With r2SCAN, we obtain for NaLaRuH6 (F-43m, no. 216) (+2.25% shear strain between [001] and [110]) a static dielectric constant of 11.9.
With PBEsol, we obtain for Fe2Co (C2/m, no. 12) a magnetic moment of 2.29 μB per atom.
With PET-OMat-S (machine-learned potential), we obtain for BaAg2InSn (Imm2) a volume of 28.2 Å³ per atom.
With LDA, we obtain for Ag2CdZrS4 (I-42m) a lowest optical phonon at the zone centre (negative if imaginary) of 26.89 cm⁻¹.
Calculations on AgZnAlS3 (Cm, no. 8) with PBEsol yield a bulk modulus of 75 GPa.
With r2SCAN, we obtain for Hg2ZnSeTe2 (Imm2, no. 44) (at 4.5 GPa) (remark: doubtful: the gap is so narrow that the bands may be crossed or inverted) a calculated smallest direct gap of 0.122 eV.
With rVV10, we obtain for alpha-arsenic(III) selenide (+0.75% biaxial strain in the (010) plane) a volume of 27.0 Å³ per atom. Experiment gives unstrained As2Se3 (P21/c) a volume of 25.62 Å³/atom (diffraction).
With r2SCAN, we obtain for PtAl (Pmmn, no. 59) a volume of 14.9 Å³ per atom.
Calculations on SrIrCoB2 (I-4m2) with MACE-MPA-0 (machine-learned potential) yield a volume of 15.4 Å³ per atom.
Calculations on B19 MoRh (Pmma) with HISS yield a volume of 14.1 Å³ per atom.
Calculations on YRh3P (I4mm, no. 107) with HSEsol+SOC yield a density of states within about 0.2 eV of the Fermi level of 0.341 states/eV per atom.
Calculations on W2SeS2Te (Cm, no. 8) with rVV10 yield a volume of 21.3 Å³ per atom.